Ba3MnNiO6 in C2/c by PBE+U -> E_form -2.35 eV per atom
zinc-blende cadmium(II) telluride in F-43m, (001) plane strained biaxially by +1.2% by WC -> cell volume per atom 34.2 Å^3/atom [experiment: unstrained CdTe (F-43m): volume 34.01 Å³/atom (diffraction)]